DFT results

We ran HSE06+D3 on C6H6Se4 (P21) (at 1 GPa) and found that its theoretical smallest valence-to-conduction band gap at the same k-point is 1.646 eV. We ran PET-OMat-S (machine-learned potential) on LaYCo (Immm) and found that its ΔEf is -0.12 eV atom⁻¹. We ran PET-MAD-S 1.6 (machine-learned potential) on K2SnAs2 (Ibam) and found that its ΔEf is -0.54 eV atom⁻¹. When Mo4Ru6CoNi (Cm) is calculated with HISS, the theoretical bandgap is 0.00 eV. When Cd5SnS5Se (Pm) is calculated with PET-OMat-S (machine-learned potential), the min. optical phonon freq. at Γ (imag. as negative) is 37.58 cm⁻¹. When Ag2Cu3CoSn2 (Pm) is calculated with r2SCAN, the ΔEf is 0.17 eV atom⁻¹. When Mg3HfIr8 (P3m1) is calculated with vdW-DF (remark: doubtful: it includes the strain energy of another functional's geometry), the ΔEf is -0.43 eV atom⁻¹. When Fe4IrPd3 (P4/mmm) is calculated with HISS, the theoretical bandgap is 0.00 eV. When TaRh (Pmma) is calculated with PBEsol, the compression modulus is 261 GPa. When Ta2O5 (C2/m) (-2.25% biaxial strain in the (010) plane) is calculated with HSE06, the mean atomic volume is 17.6 Å3/atom. In the lab, unstrained Ta2O5 (Pmmm) shows a volume of 12.73 Å³/atom (diffraction). When TaCu2Al (P4/mmm) is calculated with PET-OMat-S (machine-learned potential) (remark: without LO-TO splitting), the ω_max(Γ) is 280 cm⁻¹. We ran BEEF-vdW on Bi4GeSe3 (P2/c) and found that its average DOS within approximately ±0.4 eV of the Fermi level is 0.487 states/eV per atom.